Simulation summary

Task: estimate the PET-OMat, harmonic, on a structure that the potential relaxed and DFT didn't result for NdGaO3 (Pnma) (remark: without LO-TO splitting).
Answer: highest zone-center phonon 631 cm-1

Experiment gives CaO (Fm-3m) a highest zone-centre phonon of 295 cm⁻¹ (infrared dielectric response).
Q: What does B3LYP give for calcium oxide (CaO) (remark: without LO-TO splitting)?
A: The highest zone-center phonon is 268 cm-1.

As measured, SbSeI (Pnma) has a highest zone-centre phonon of 207 cm⁻¹ (film, Raman).
Q: What does rVV10 give for SbSeI (Pnma) (remark: without LO-TO splitting)?
A: The highest zone-center phonon is 195 cm-1.

Experimentally, KTaO3 (Pm-3m) has a highest zone-centre phonon of 838 cm⁻¹ (cubic perovskite, 295 K, infrared reflectance).
Q: What does optB88-vdW give for cubic potassium tantalate (remark: without LO-TO splitting)?
A: The highest zone-center phonon is 526 cm-1.

In the lab, AlTi4N3 (P63/mmc) shows a highest zone-centre phonon of 592 cm⁻¹ (300 K, Raman scattering).
Q: What does r2SCAN, harmonic give for AlTi₄N₃ MAX phase (remark: without LO-TO splitting)?
A: The highest zone-center phonon is 612 cm-1.

Experimentally, MgTiO3 (R-3) has a highest zone-centre phonon of 714 cm⁻¹ (powder, 293 K, Raman spectroscopy).
Task: estimate the B3LYP result for geikielite (magnesium titanate) (R3̄) (remark: without LO-TO splitting).
Answer: highest zone-center phonon 716 cm-1

In the lab, Sb2Te3 (R-3m) shows a highest zone-centre phonon of 165.3 cm⁻¹ (rhombohedral layered tetradymite type, single crystal, 300 K, Raman spectroscopy).
Task: estimate the PET-OMAD, harmonic, on a structure that the potential relaxed and DFT didn't result for rhombohedral antimony telluride (remark: without LO-TO splitting).
Answer: highest zone-center phonon 156 cm-1

In the lab, BiSbO4 (C2/c) shows a highest zone-centre phonon of 783 cm⁻¹ (powder, Raman).
Task: estimate the LAK result for kyawthuite (bismuth antimonate) (C2/c) (remark: without LO-TO splitting).
Answer: highest zone-center phonon 768 cm-1

Experimentally, GaN (F-43m) has a highest zone-centre phonon of 552 cm⁻¹.
Task: estimate the r2SCAN0 result for β-gallium nitride (remark: without LO-TO splitting).
Answer: highest zone-center phonon 567 cm-1

As measured, SnTe (Fm-3m) has a zone-centre TO phonon of 3.2 meV (rock salt, 4 K).
Task: estimate the HSE06+D3 result for rock-salt tin telluride (remark: negative for an imaginary frequency, though too near zero to be told from a real one; without LO-TO splitting).
Answer: highest zone-center phonon -15 cm-1

As measured, Mg (P63/mmc) has a highest zone-centre phonon of 7.23 THz (hcp, 290 K, Γ3+ mode, from force-constant fit to measured phonon data).
Task: estimate the BEEF-vdW result for alpha-magnesium (remark: without LO-TO splitting).
Answer: highest zone-center phonon 234 cm-1

In experiments on Sn4As3 (R3m), the highest zone-centre phonon is 178 cm⁻¹ (single crystal, polarized Raman).
Task: estimate the PET-OMat, harmonic, on a structure that the potential relaxed and DFT didn't result for Sn4As3 (R-3m) (remark: without LO-TO splitting).
Answer: highest zone-center phonon 153 cm-1

In experiments on InSb (F-43m), the highest zone-centre phonon is 179.5 cm⁻¹ (300 K, THz-TDS and far-FTIR reflectivity).
Q: What does rVV10 give for indium antimonide (InSb) (remark: without LO-TO splitting)?
A: The highest zone-center phonon is 164 cm-1.

When TlI (Pm-3m) is measured, the zone-centre TO phonon is 53 cm⁻¹ (CsCl type, infrared absorption).
Task: estimate the vdW-DF3-opt2 result for cubic thallium iodide (remark: without LO-TO splitting).
Answer: highest zone-center phonon 35 cm-1

Experiment gives AgBr (Fm-3m) a highest zone-centre phonon of 85 cm⁻¹ (25 K, far-infrared reflection).
Q: What does r2SCAN give for rock-salt silver bromide (remark: without LO-TO splitting)?
A: The highest zone-center phonon is 82 cm-1.

When Si (Fd-3m) is measured, the highest zone-centre phonon is 520 cm⁻¹ (Raman scattering).
Q: What does r2SCAN+D4 give for silicon (Si) (remark: without LO-TO splitting)?
A: The highest zone-center phonon is 523 cm-1.